Computed values

r2SCAN predicts that KNb(BO3)2 (space group R-3) has a maximum phonon frequency ω_max at the Gamma point (no NAC) of 1224 1/cm, a position of the strongest Raman peak between 120 and 400 cm⁻¹ of 395 1/cm, a differential Raman cross-section per unit volume of the most intense peak between 120 and 400 cm⁻¹ of 160.7 10⁻⁹ per cm and steradian, a Raman efficiency summed over all non-longitudinal modes between 120 and 400 cm⁻¹ of 181.1 10⁻⁹ per cm and steradian and a Raman area ratio A_peak/A_total (strongest peak within 120–400 cm⁻¹ over full spectrum) of 27 %. r2SCAN gives CaIrZnH₆ (space group F4̄3m) a maximum phonon frequency ω_max at the Gamma point (no NAC) of 1913 1/cm and a minimum optical vibrational frequency of -24 1/cm. r2SCAN+rVV10 gives KICl₂ (space group Pnma) a maximum phonon frequency ω_max at the Gamma point (no NAC) of 274 1/cm, a position of the strongest Raman peak between 120 and 400 cm⁻¹ of 268 1/cm, a differential Raman cross-section per unit volume of the most intense peak between 120 and 400 cm⁻¹ of 3300.4 10⁻⁹ per cm and steradian, a Raman efficiency summed over all non-longitudinal modes between 120 and 400 cm⁻¹ of 6389.5 10⁻⁹ per cm and steradian and a Raman area ratio A_peak/A_total (strongest peak within 120–400 cm⁻¹ over full spectrum) of 40 %. r2SCAN+rVV10 predicts that Cs₂LiYBr₆ (space group Fm3̄m) has a maximum phonon frequency ω_max at the Gamma point (no NAC) of 228 1/cm, a position of the strongest Raman peak between 120 and 400 cm⁻¹ of 183 1/cm, a differential Raman cross-section per unit volume of the most intense peak between 120 and 400 cm⁻¹ of 66.3 10⁻⁹ per cm and steradian, a Raman efficiency summed over all non-longitudinal modes between 120 and 400 cm⁻¹ of 73.0 10⁻⁹ per cm and steradian and a Raman area ratio A_peak/A_total (strongest peak within 120–400 cm⁻¹ over full spectrum) of 26 %. r2SCAN+U gives CoO2H (space group Pnnm) a maximum phonon frequency ω_max at the Gamma point (no NAC) of 1582 1/cm. r2SCAN gives LaTiVO6 (space group Cm) a maximum phonon frequency ω_max at the Gamma point (no NAC) of 823 1/cm. r2SCAN predicts that GdIrH₂ (space group P6₃/mmc) has a maximum phonon frequency ω_max at the Gamma point (no NAC) of 2013 1/cm, a minimum optical vibrational frequency of 52 1/cm and a frequency of H vibrating in phase with its periodic images of 1333 1/cm. r2SCAN+rVV10 predicts that Cs₂AgInCl₆ double perovskite (space group Fm3̄m) has a maximum phonon frequency ω_max at the Gamma point (no NAC) of 294 1/cm, a position of the strongest Raman peak between 120 and 400 cm⁻¹ of 294 1/cm, a differential Raman cross-section per unit volume of the most intense peak between 120 and 400 cm⁻¹ of 1640.4 10⁻⁹ per cm and steradian, a Raman efficiency summed over all non-longitudinal modes between 120 and 400 cm⁻¹ of 1679.5 10⁻⁹ per cm and steradian and an area of the strongest Raman peak at 120–400 cm⁻¹ normalized to the total area above 50 cm⁻¹ (LO phonons omitted) of 97 %. In the lab, it shows a highest zone-centre phonon of 298 cm⁻¹ (powder, Raman spectroscopy). r2SCAN gives Cs₂MgSe₂ (space group Ibam) a maximum phonon frequency ω_max at the Gamma point (no NAC) of 322 1/cm, a position of the strongest Raman peak of 83 1/cm, a dS/dΩ of the strongest Raman line with ω > 50 cm⁻¹ of 78.3 10⁻⁹ per cm and steradian, a total Raman dS/dΩ (non-LO modes with ω > 50 cm⁻¹) of 342.7 10⁻⁹ per cm and steradian and a fraction of the total integrated Raman intensity in the strongest peak of 23 %. r2SCAN gives Ta₂Ni₂H₃ (space group Cm) a maximum phonon frequency ω_max at the Gamma point (no NAC) of 1633 1/cm, a minimum optical vibrational frequency of 90 1/cm and a frequency of H vibrating in phase with its periodic images of 1312 1/cm. r2SCAN predicts that VSi₂ (space group Fddd) has a maximum phonon frequency ω_max at the Gamma point (no NAC) of 481 1/cm, a minimum optical vibrational frequency of 208 1/cm and a r.m.s. frequency √⟨ω²⟩ of the vibrational modes of 314 1/cm. r2SCAN predicts that orthorhombic RbClO₄ has a maximum phonon frequency ω_max at the Gamma point (no NAC) of 1167 1/cm, a position of the strongest Raman peak between 700 and 1400 cm⁻¹ of 955 1/cm, a differential Raman cross-section per unit volume of the most intense peak between 700 and 1400 cm⁻¹ of 89.5 10⁻⁹ per cm and steradian, a Raman efficiency summed over all non-longitudinal modes between 700 and 1400 cm⁻¹ of 114.5 10⁻⁹ per cm and steradian and a Raman area ratio A_peak/A_total (strongest peak within 700–1400 cm⁻¹ over full spectrum) of 52 %. r2SCAN+rVV10 predicts that SrAg2As2 (space group I4/mmm) has a maximum phonon frequency ω_max at the Gamma point (no NAC) of 199 1/cm, a minimum optical vibrational frequency of 18 1/cm and a frequency of Sr vibrating in phase with its periodic images of 95 1/cm. r2SCAN+rVV10 predicts that AuCu3-type ScIn₃ has a maximum phonon frequency ω_max at the Gamma point (no NAC) of 198 1/cm, a minimum optical vibrational frequency of 92 1/cm and a frequency of Sc vibrating in phase with its periodic images of 175 1/cm. r2SCAN gives β-Ge₃N₄ a maximum phonon frequency ω_max at the Gamma point (no NAC) of 917 1/cm, a position of the strongest IR band of 761 1/cm, a strongest IR peak intensity normalized to the sum of all IR intensities of 54 %, an integrated intensity of the strongest infrared band of 3966 km/mol per formula unit and a total IR intensity per unit volume of 84.43 km/mol per Å³. Measurements on Ge3N4 (Fd-3m) find a highest zone-centre phonon of 856 cm⁻¹ (powder, Raman spectroscopy). r2SCAN predicts that LaAg₂In₂ (space group I4/mmm) has a maximum phonon frequency ω_max at the Gamma point (no NAC) of 179 1/cm, a minimum optical vibrational frequency of 57 1/cm and a frequency of La vibrating in phase with its periodic images of 70 1/cm.